Calculated properties

Crystal & Space group & Case & Functional & Remark & Result & lab value \\
\hline
OsMnO4 & Cmmm & - & PET-OMat-S (machine-learned potential) & doubtful: it relaxed to a cell whose proportions differ from the given one's by over 8% & min. optical phonon freq. at Γ (imag. as negative) 113.7 cm⁻¹ & - \\
rhombohedral CdHgSTe & R3m, no. 160 & - & PBEsol & - & a 4.375 Å; cell parameter along the c axis 21.48 Å; calculated density 6.615 g cm⁻³; nearest-neighbor distance averaged over all atoms 2.602 Å & - \\
tetragonal LuBiTi$_2$O$_6$ (lutetium bismuth titanium oxide) & P4/mmm, no. 123 & - & LDA & - & mean atomic volume 11 Å3/atom & - \\
Janus SSeSn & P3m1, no. 156 & under biaxial strain of -0.75% in the (0001) plane & MS2 & - & conduction-band effective mass 0.34 m_e & - \\
MnFe2Ni3 & P2/m & -2.25% biaxial strain in the (001) plane, other dimensions held & PBEsol & - & net magnetic moment μ 1.3 μB/atom & - \\
rhombohedral CdCrSe$_2$ (cadmium chromium selenide) & R3m, no. 160 & uniaxially strained by +2% along [11-20] & PBE & - & net magnetic moment μ 1.0 μB/atom & - \\
monoclinic GeO$_4$Si & P2$_1$/c, no. 14 & - & PBE & - & mean atomic volume 9 Å3/atom & - \\
rhombohedral NiHfO$_3$ (nickel hafnium oxide) & R3c, no. 161 & - & PBE & - & net magnetic moment μ 0.0 μB/atom & - \\
RbCuO & I4/mmm & - & HSE06 & - & calculated energy band gap 2.8 eV & - \\
pre-perovskite PbTiO3 & I4/m & - & PBE & - & mean atomic volume 15 Å3/atom & volume 14.65 Å³/atom (293 K, diffraction) \\
monoclinic GeSnTe$_2$ & C2/m, no. 12 & under biaxial strain of -0.75% in the (100) plane & r2SCAN & - & total energy per atom referenced to zero strain 0.686 meV atom⁻¹; mean biaxial stress (tension positive) -0.503 GPa & - \\
trigonal PbSi$_3$ (lead silicide) & P3m1, no. 156 & - & PBEsol & - & average DOS within approximately ±0.2 eV of the Fermi level 0.191 states/eV per atom; average electron speed at the Fermi level 3.908 10⁵ m/s & - \\
orthorhombic GeMgO$_8$V$_2$ & Amm2, no. 38 & - & PBE & - & mean atomic volume 12 Å3/atom & - \\
orthorhombic Cd$_4$HgTe$_5$ (cadmium mercury telluride) & Imm2, no. 44 & uniaxially strained by +0.5% along [100] & SevenNet-l3i5 (machine-learned potential) & - & total energy per atom referenced to zero strain 0.093 meV atom⁻¹; uniaxial stress (tension positive) 0.163 GPa & - \\
orthorhombic Hf$_3$SnO$_8$ (hafnium tin oxide) & Amm2, no. 38 & uniaxially strained by -0.75% along [001] & PBE & - & mean atomic volume 11 Å3/atom & - \\
trigonal GaAlAs$_2$ (gallium aluminum arsenide) & P3m1, no. 156 & lattice parameters set to GaAlP$_2$ values & LDA & - & calculated lowest direct bandgap 1.381 eV & - \\
Sr2ZrTiO6 & Fm-3m & +1% biaxial strain in the (111) plane & r2SCAN & doubtful & direction-averaged hole mass m$_h$ (harmonic mean) 1.255 m_e & - \\
tetragonal HfZrSe$_4$ (hafnium zirconium selenide) & P-4m2, no. 115 & pressurized to 3 GPa & PET-OMAD-S (machine-learned potential) & - & mean atomic volume 22 Å3/atom & - \\
monoclinic InAl$_2$N$_3$ (indium aluminum nitride) & Cc, no. 9 & under biaxial strain of -0.75% in the (010) plane & PBEsol & - & conduction-band effective mass 0.24 m_e & - \\
monoclinic GeMoSi$_5$W$_2$ & Cm, no. 8 & -3% [010] uniaxial strain, lateral dimensions fixed & PBE & - & nearest-neighbor distance averaged over all atoms 2.580 Å; smallest first-neighbour distance of molybdenum 2.574 Å; distance from molybdenum to the furthest atom in its first coordination sphere 2.704 Å & - \\
orthorhombic HgSe$_4$TeZn$_4$ & Imm2, no. 44 & under biaxial strain of +1.2% in the (001) plane & PBE & - & direction-averaged hole mass m$_h$ (harmonic mean) 0.124 m_e; total energy per atom referenced to zero strain 1.294 meV atom⁻¹; mean biaxial stress (tension positive) 0.719 GPa & - \\
orthorhombic MoO$_6$S & Pmn2$_1$, no. 31 & pressurized to 0.5 GPa & LDA & - & mean atomic volume 12 Å3/atom & MoO6S (C2/c) at ambient pressure: volume 14.02 Å³/atom (diffraction) \\
trigonal O$_4$SiSn & P-3m1, no. 164 & - & PBE0 & - & calculated energy band gap 4.2 eV & - \\
Na6CS & Pmmm & at 4.5 GPa & PBEsol & - & a 4.576 Å; lattice parameter b 4.939 Å; cell parameter along the c axis 7.927 Å; calculated density 1.687 g cm⁻³; nearest-neighbor distance averaged over all atoms 2.455 Å; smallest first-neighbour distance of sodium 2.401 Å & - \\